According to r²SCAN, ZrPaLiS4 (Imma) has a Bader partial charge averaged over Li sites of 0.90 e, a Bader partial charge averaged over Pa sites of 2.20 e, a Bader partial charge averaged over Zr sites of 1.99 e and a Bader partial charge averaged over S sites of -1.27 e. According to r²SCAN, TiO5Se (Pnma) has an electron effective mass m* of 1.20 m0. At the r2SCAN+rVV10 level, Sc5SbTe5 (C2/m) shows a reflectance at 450 nm of 37 %, a reflectance at 550 nm of 35 %, a reflectance at 633 nm of 32 % and a reflectance at 650 nm of 32 %. According to r2SCAN+rVV10, Th2H2TeSe2 (R-3m) has an electron effective mass m* of 0.72 m0. At the r²SCAN level, Al4PtCaGe2 (R-3m) shows a total DOS at the Fermi energy calculated with SOC of 0.29 per eV per atom. At the r²SCAN level, β-bismuth triborate (P2_1/c) shows an elastic tensor component C46 of -2.0 GPa. At the r2SCAN+U level, PuKO3Cl (Cmcm) shows an occupation n_2p per O atom of 4.4, an occupied O 2p band center relative to the valence band maximum of -2.84 eV, an occupation n_3p per Cl atom of 5.5 and an occupied Cl 3p band center relative to the valence band maximum of -1.69 eV. At the r2SCAN+U level, Cs2LiV3F12 (R-3) shows an elastic tensor component C15 of 0.7 GPa. According to r2SCAN+rVV10, Rb2Na2TeSe (P4mm) has an electron effective mass mn* (density of states) of 0.26 m0, a conduction band effective density of states Nc at 300 K of 3.3e+18 cm⁻³, a CB1–CB2 separation of 1.11 eV, a hole effective mass mp* of 1.6 m0, a m*_DOS,h of 4.1 m0 and an effective density of states at the valence band edge at 300 K of 2.1e+20 cm⁻³. At the r2SCAN+rVV10 level, C14H18N2O3S (P-1) shows an effective mass of electrons at an angle of 5° to [110] of 2.9 m0 and an effective mass of electrons at an angle of 2° to [1−10] of 44 m0. At the r²SCAN level, Sc4GeSbTe2 (P2/m) shows an occupation n_5p per Te atom of 4.7 and a normalized first moment of the occupied Te 5p projected density of states about EF of -4.00 eV. According to r2SCAN+rVV10, C2H7N7 (Pnma) has an energy above the convex hull of 190 meV per atom, an energy of cohesion of 4.13 eV per atom and a density of 1.40 g/cc. At the r2SCAN+U level, Cu3TlNa4F12 (Im-3) shows a Bader partial charge averaged over Na sites of 0.90 e, a Bader partial charge averaged over Tl sites of 0.88 e, a Bader partial charge averaged over Cu sites of 1.44 e and a Bader partial charge averaged over F sites of -0.73 e. At the r2SCAN+rVV10 shifted to the HSE06 gap level, Cu2InGaTe4 (I-4) shows a RI at 589 nm (polarization ⊥ c) of 4.13 and a RI at 589 nm (along c) of 4.12. According to r²SCAN, Ti4GeSe8 (R-3m) has a product of resistivity and electron mean free path along the least favourable axis of 217 ×10⁻¹⁶ Ω m² and a degree of spin polarization of the current of 71 %. According to r²SCAN, Co2Fe3Y (P6/mmm) has a shortest Fe–Co distance of 2.45 angstrom and a shortest Y–Co distance of 2.92 angstrom. According to r²SCAN, Pd3RhLa2Ge4 (P-4m2) has an occupation n_5d per La atom of 2.1, a normalized first moment of the occupied La 5d projected density of states about EF of -2.60 eV, an occupation n_4f per La atom of 0.2, a normalized first moment of the occupied La 4f projected density of states about EF of -2.01 eV, an occupation n_4d per Rh atom of 8.4 and a normalized first moment of the occupied Rh 4d projected density of states about EF of -2.64 eV. At the r2SCAN+rVV10 level, C5H10N2O7P2 (P-1) shows a mean atomic volume of 9 A^3/atom. When it is measured, the volume is 9.14 Å³/atom (298 K, diffraction). According to r²SCAN, Sc2MgRh4Al (P4/mmm) has a mean atomic volume of 15 A^3/atom. At the r²SCAN level, Ni3Mg2La (P6/mmm) shows a real part ε1 of the complex permittivity for 633 nm light of 1.7 and an imaginary permittivity ε″ at 633 nm of 16. According to r²SCAN, Bi24O41As2 (P222) has an effective mass of electrons along the crystallographic c axis of 0.38 m0, an electron effective mass along the a axis of 1.3 m0 and an effective electron mass in the b direction of 4.0 m0. At the r²SCAN level, Mg9Y2Ba (R-3m) shows a density of states at the Fermi level of 0.77 per eV per atom. According to r²SCAN, Sc5Si4 (Pnma) has an elastic tensor component C44 of 72.2 GPa, an elastic tensor component C55 of 58.3 GPa and an elastic tensor component C66 of 42.9 GPa. According to r2SCAN+rVV10, Bi3Au2Sr2 (C2/m) has a real part ε1 of the complex permittivity for 633 nm light of -4.6 and an imaginary permittivity ε″ at 633 nm of 18.